GGA-PBE predicts that Heusler Co2NbGa has a volume of 13.2 Å³ per atom. As measured, it has a volume of 13.17 Å³/atom (diffraction).
DD-r2SCANH with spin-orbit coupling predicts that RbCuSe (P63/mmc) has an excess of the least direct gap over the band gap by DD-r2SCANH of 0.00 eV.
the learned potential PET-MAD, at its own relaxed structure and not DFT's predicts that BaBi2 (I4/mmm) has a volume, as a learned potential alone relaxes it of 40.48 Å³ per atom, a formation energy, as a learned potential alone relaxes it of -0.689 eV per atom and an energy above rivals, as a learned potential alone relaxes it of 128 meV per atom.
r2SCAN+U predicts that Rb4Ag2Ti3F20 (I-4m2) has a largest atomic moment of 0.36 μB, a magnetisation of 0.00 T and a lead of parallel spins over the best other order of -40 meV per magnetic atom.
r2SCAN meta-GGA gives Gd2Pd4PtHg (Cmmm) a largest atomic moment of 7.02 μB, a magnetisation of 0.00 T, a size of the spin polarisation at Fermi level of 0.0 % and a lead of parallel spins over the best other order of -5 meV per magnetic atom.
HSE06 hybrid DFT predicts that PdSb2 (palladium diantimonide) (Pa-3) has a calculated band gap of 0.00 eV. In the lab, it shows a band gap of 0 eV (a metal, no gap).
r2SCAN meta-GGA predicts that EuRhPd (Imma) has a volume of 18.8 Å³ per atom.
r2SCAN+U predicts that ZnMnSi2O6 (C2/c) has a density of 3.92 g/cm³ and an energy above competing phases of 9 meV/atom.
r2SCAN meta-GGA gives CaGa3N3 (P3m1) a volume of 12.7 Å³ per atom.
r2SCAN+U gives Ca4FeO5 (R-3m) (remark: the magnetic order is undecided) a largest atomic moment of 3.56 μB, a magnetisation of 0.36 T and a lead of parallel spins over the best other order of 0.0 meV per magnetic atom.
r2SCAN meta-GGA gives KNaC2 (Pnma) an energy of formation of 0.10 eV per atom.
r2SCAN meta-GGA gives Ag7ZrF15 (Cm) (remark: the magnetic order is undecided) a largest atomic moment of 0.50 μB, a magnetisation of 0.01 T, a size of the spin polarisation at Fermi level of 36 % and a lead of parallel spins over the best other order of 0.0 meV per magnetic atom.
HSE06 hybrid DFT gives Sr2Co2O5 (Amm2) an energy of formation of -2.03 eV per atom.
r2SCAN+rVV10 predicts that Gd3SiSe2 (Immm) has a density of 7.31 g/cm³, an energy above competing phases of -6 meV/atom, a cohesive energy of 5.58 eV/atom and a states at Fermi level of 0.31 per eV per atom.
GGA-PBE gives YBeBN (P4/nmm) an energy of formation of -0.91 eV per atom.
HSE06 hybrid DFT gives NaBiTc2O6 (R3) a largest atomic moment of 1.64 μB, a magnetisation of 0.00 T and a lead of parallel spins over the best other order of -178 meV per magnetic atom.
r2SCAN+U gives Ca4Mn3O7 (R3) an energy above competing phases of 22 meV/atom.
a learned potential, on a structure that the potential relaxed and DFT didn't predicts that Li3AlSiO5 (C2/m) has a volume by a learned potential, on a structure that it relaxed and DFT didn't of 7.61 Å³ per atom, a formation energy by a learned potential, on a structure that it relaxed and DFT didn't of -2.910 eV per atom and an energy above rivals by a learned potential, on a structure that it relaxed and DFT didn't of 73 meV per atom. Measurements on Li3AlSiO5 (Pna21) find a volume of 9.91 Å³/atom (296 K, diffraction).
GGA-PBE gives Li2AuSb (F-43m) a net moment of 0.00 μB per atom.
r2SCAN+rVV10 predicts that CsPd2Sb2 (C2/m) has a density of 6.59 g/cm³, an energy above competing phases of 35 meV/atom, a cohesive energy of 3.56 eV/atom and a states at Fermi level of 0.35 per eV per atom.
r2SCAN meta-GGA gives PdPtS2 (Pmmm) (no spin) a density of 8.08 g/cm³ and a cohesive energy of 4.43 eV/atom.
r2SCAN meta-GGA predicts that LaSI (lanthanum sulfoiodide) (R-3m) has a volume of 36.7 Å³ per atom.
r2SCAN meta-GGA predicts that Li5ReN4 (Pmmn) has an energy of formation of -0.80 eV per atom.
r2SCAN meta-GGA predicts that Cr2MnN (C2221) has a density of 6.14 g/cm³, an energy above competing phases of 137 meV/atom, a cohesive energy of 4.04 eV/atom and a states at Fermi level of 0.65 per eV per atom.